{"compound": "Cs3Ag3P2", "space_group": "R-3m", "method": "PET-OMat-S (machine-learned potential)", "cell volume per atom [Å3/atom]": 33.5}
{"compound": "BeInAlS4", "space_group": "I-4", "method": "HSE06", "cell volume per atom [Å3/atom]": 20.9}
{"compound": "Ba2H3Br", "space_group": "P-3m1", "lab value": "volume 21.56 Å³/atom (diffraction)", "method": "r2SCAN", "cell volume per atom [Å3/atom]": 21.9}
{"compound": "Cd4S3Te", "space_group": "Cm", "system": "uniaxially strained by -1% along [100]", "method": "HSE06", "cell volume per atom [Å3/atom]": 27.7}
{"compound": "K2H2TeS", "space_group": "Cm", "method": "GAM", "cell volume per atom [Å3/atom]": 27.2}
{"compound": "Li3BrICl", "space_group": "Cc", "method": "r2SCAN", "cell volume per atom [Å3/atom]": 25.8}
{"compound": "Ti4C", "space_group": "Pm-3m", "method": "WC", "cell volume per atom [Å3/atom]": 14.7}
{"compound": "Cd2Zn2STeSe2", "space_group": "Amm2", "method": "PBEsol", "cell volume per atom [Å3/atom]": 25.6}
{"compound": "Ge5STe4", "space_group": "R3m", "method": "PET-OMat-S (machine-learned potential)", "cell volume per atom [Å3/atom]": 39.2}
{"compound": "BaMgAg", "space_group": "I4/mmm", "method": "PBEsol", "cell volume per atom [Å3/atom]": 30.2}
{"compound": "YAgZn2", "space_group": "Fm-3m", "method": "r2SCAN", "cell volume per atom [Å3/atom]": 18.3}
{"compound": "SnTe", "space_group": "P63/mmc", "lab value": "SnTe (Fm-3m): volume 31.45 Å³/atom (diffraction)", "method": "HSE03", "cell volume per atom [Å3/atom]": 32.8}
{"compound": "Pd3Au2Sn", "space_group": "P2/m", "method": "PBEsol", "cell volume per atom [Å3/atom]": 16.2}
{"compound": "CuGe2P3", "space_group": "Imm2", "method": "LDA", "cell volume per atom [Å3/atom]": 18.9}
{"compound": "InGa2NAs2", "space_group": "Imm2", "method": "r2SCAN", "cell volume per atom [Å3/atom]": 20.0}
{"compound": "Ni7Ag", "space_group": "Fm-3m", "method": "MACE-MPA-0 (machine-learned potential)", "cell volume per atom [Å3/atom]": 11.8}
{"compound": "ScLaSi2", "space_group": "Amm2", "method": "HSE12", "cell volume per atom [Å3/atom]": 22.1}
{"compound": "EuFeGe3", "space_group": "I4mm", "method": "HSE06", "remark": "doubtful", "cell volume per atom [Å3/atom]": 19.9}
{"compound": "manganese(II) niobate (MnNb2O6)", "space_group": "C2/m", "lab value": "MnNb2O6 (Pbcn): volume 11.73 Å³/atom (diffraction)", "method": "PBEsol", "cell volume per atom [Å3/atom]": 12.4}
{"compound": "GaPOSe3", "space_group": "P1", "method": "r2SCAN", "cell volume per atom [Å3/atom]": 24.3}
{"compound": "Sc3Pd2Au", "space_group": "P4/mmm", "method": "r2SCAN", "cell volume per atom [Å3/atom]": 18.4}
{"compound": "A-gadolinium sesquioxide", "lab value": "Gd2O3 (Ia-3): volume 15.80 Å³/atom (293 K, diffraction)", "method": "PET-OMat-S (machine-learned potential)", "cell volume per atom [Å3/atom]": 14.5}
{"compound": "Sc3Ru2Al", "space_group": "P4/mmm", "method": "PET-OMat-S (machine-learned potential)", "cell volume per atom [Å3/atom]": 17.6}
{"compound": "Li2MgZnSb2", "space_group": "P-4m2", "method": "HSE06", "cell volume per atom [Å3/atom]": 22.9}
{"compound": "Hf4PtPd", "space_group": "P4/mmm", "method": "r2SCAN", "cell volume per atom [Å3/atom]": 19.3}
{"compound": "Ga4C3", "space_group": "R-3m", "system": "(0001)-plane biaxial strain: -0.8%", "method": "HISS", "cell volume per atom [Å3/atom]": 11.9}
{"compound": "BaAu3Si", "space_group": "Pm-3m", "method": "r2SCAN", "cell volume per atom [Å3/atom]": 24.4}
{"compound": "BaCdOPo", "space_group": "P63mc", "method": "PET-MAD-S 1.6 (machine-learned potential)", "cell volume per atom [Å3/atom]": 29.0}
{"compound": "SrCa2SSe2", "space_group": "Immm", "system": "-3.6% biaxial strain in the (001) plane", "method": "vdW-DF3-opt1", "cell volume per atom [Å3/atom]": 24.5}
{"compound": "2H-WS2", "space_group": "P63/mmc", "system": "at 6 GPa", "lab value": "WS2 (P63/mmc) at ambient pressure: volume 17.68 Å³/atom (diffraction)", "method": "PET-OMat-S+D3(BJ) (machine-learned potential)", "cell volume per atom [Å3/atom]": 16.2}
{"compound": "Ti2Ag", "space_group": "I4/mmm", "system": "-1% uniaxial strain along [100]", "method": "LDA", "cell volume per atom [Å3/atom]": 16.0}
{"compound": "BaZnIn3", "space_group": "I-4m2", "method": "PBEsol", "cell volume per atom [Å3/atom]": 27.0}